| Formula | Symmetry | Case | measured | Functional | Remark | Result |
|---|---|---|---|---|---|---|
| NaCl-type lanthanum monotelluride | - | biaxial ε∥ = +0.75%, (110) plane | unstrained LaTe (Fm-3m): volume = 32.91 Å³/atom (diffraction) | r2SCAN | - | average volume per atom 34 A^3/atom |
| ZnHgSe2 | R3m | - | - | LDA | - | average volume per atom 25 A^3/atom |
| AlTa3C2 MAX phase | - | biaxial ε∥ = -1.5%, (0001) plane | - | PBE | - | DOS near EF (about ±0.4 eV) 0.167 states/eV per atom; strain energy per atom 9.610 meV atom⁻¹; mean in-plane normal stress in the tension-positive convention -7.894 GPa |
| Ta2NbTi2Si5 | R3m | - | - | PBE | - | mass per unit volume 6.817 g/cc; average nearest-neighbor distance 2.556 Å; cell length a 3.622 Å; c-axis lattice parameter 44.45 Å; average distance from the Nb site to its 6 nearest neighbors 2.574 Å |
| rock-salt HfN | Fm-3m | - | - | LDA | without LO-TO splitting | highest optical phonon frequency at Γ 527 cm⁻¹ |
| TiO2-II | Pbcn | - | - | vdW-DF-C09 | - | lowest zone-center optical phonon frequency (negative if imaginary) 152.9 cm⁻¹ |
| zinc telluride (ZnTe) | - | biaxial ε∥ = +2%, (111) plane | unstrained ZnTe (zincblende, F-43m): band gap = 2.28 eV (300 K) | HSE06 | - | calculated VBM–CBM gap 1.6 eV |
| YNi2B2C | I4/mmm | - | - | PBE | - | c-axis resistivity–mean free path product 12.41 10⁻¹⁶ Ω m² |
| CsNaCl2 | R-3m | +3% biaxial strain in the (0001) plane | - | PBE | - | strain energy per atom 3.623 meV atom⁻¹; mean in-plane normal stress in the tension-positive convention 0.673 GPa |
| Ca2PH | P-6m2 | at 6 GPa | - | GW (G₀W₀@PBE) | - | calculated Eg (direct) 3.010 eV |
| Zn2CdMg3Se6 | P3m1 | - | - | MACE-MPA-0 (machine-learned potential) | - | average volume per atom 27 A^3/atom |
| VSnLiO4 | Imma | - | - | r2SCAN | - | calculated gap between occupied and unoccupied bands at the sampled k-points (may overestimate the band gap, reported as 0 below 0.1 eV) 0.85 eV |
| niobium (Nb) | - | - | - | vdW-DF-cx | - | DOS near EF (about ±0.2 eV) 1.484 states/eV per atom; Fermi-surface average of vF 5.720 10⁵ m/s |
| Li2NbOsO6 | R3 | -2.4% biaxial strain in the (0001) plane | - | PBE | - | magnetization M 0.2 μ_B/atom |
| Al2LuLaO6 | Pmma | Pmma configuration, 67% heteroatomic pairs | - | PBE+D3(BJ) | doubtful: it includes the strain energy of another functional's geometry | ΔE vs. Imm2 order 11.09 meV atom⁻¹ |
| GaSc3YN5 | R3m | with the lattice vectors of YSc3InN5 | - | r2SCAN | - | conduction-band effective mass 0.35 m₀ |
| Co | Fm-3m | - | saturation moment per atom = 1.7 μB (close-packed cubic) | PBE | - | magnetization M 1.7 μ_B/atom |
| ZrHfN2 | P4/mmm | +1.6% biaxial strain in (001), no Poisson relaxation | - | PBEsol | - | DOS near EF (about ±0.2 eV) 0.319 states/eV per atom; Fermi-surface average of vF 9.869 10⁵ m/s; strain energy per atom 11.97 meV atom⁻¹; mean in-plane normal stress in the tension-positive convention 10.22 GPa |
| CsPb2Br5 | I4/mcm | - | - | LDA | - | average volume per atom 31 A^3/atom |
| IrO2 | P42/mnm | - | highest zone-centre phonon = 752 cm⁻¹ (rutile, A1g, highest of Raman-active modes only, Raman scattering) | PBE | without LO-TO splitting | highest optical phonon frequency at Γ 711 cm⁻¹ |
| zirconium silicate (ZrSiO4) | F-43m | - | ZrSiO4 (body-centred tetragonal, I41/amd): band gap = 6.5 eV (approximate experimental value) | HSE06 | - | calculated VBM–CBM gap 6.4 eV |
| ZrBaO2Se | P4/mmm | at 5 GPa | - | PBEsol | - | lowest zone-center optical phonon frequency (negative if imaginary) -127.6 cm⁻¹ |
| β-quartz germanium dioxide | P6222 | - | GeO2 (hexagonal, P3121): formation enthalpy = -551 kJ/mol (298 K) | PBEsol | - | E_f -1.6 eV per atom |
| Zr2Hf3S5Te5 | P3m1 | - | - | r2SCAN | doubtful | DOS near EF (about ±0.4 eV) 0.167 states/eV per atom |
| CGeSi14 | P-42m | - | - | PET-OMAD-S (machine-learned potential) | - | elastic constant C44 66.64 GPa |
| GaAl6Sb7 | R3m | - | - | PBE | - | average volume per atom 30 A^3/atom |
| Ga3AlO6 | Cm | biaxial ε∥ = +0.75%, (001) plane | - | PET-MAD-S 1.6+D3(BJ) (machine-learned potential) | - | strain energy per atom 1.380 meV atom⁻¹; mean in-plane normal stress in the tension-positive convention 2.863 GPa |
| SnGe4S5 | R3m | - | - | PBEsol | - | mass per unit volume 4.696 g/cc; average nearest-neighbor distance 2.604 Å; cell length a 3.807 Å; c-axis lattice parameter 48.12 Å; mean radius of the first coordination shell around the sulfur site 2.697 Å |
| NiCo7 | Pmm2 | biaxial ε∥ = -1.5%, (001) plane | - | MEAM (force field) | - | strain energy per atom 5.587 meV atom⁻¹; mean in-plane normal stress in the tension-positive convention -5.517 GPa |
| InScYN3 | C2/m | at 4 GPa | - | PET-MAD-S 1.6 (machine-learned potential) | - | average volume per atom 13 A^3/atom |
| zinc metagermanate (ZnGeO3) | Ibam | - | - | PBEsol | - | calculated Eg (direct) 2.271 eV |
| 51R-silicon carbide | - | [0001] axis strained uniaxially by +0.75% | unstrained SiC (51-layer polytype, R3m): volume = 10.34 Å³/atom (diffraction) | MACE-MPA-0 (machine-learned potential) | - | average volume per atom 11 A^3/atom |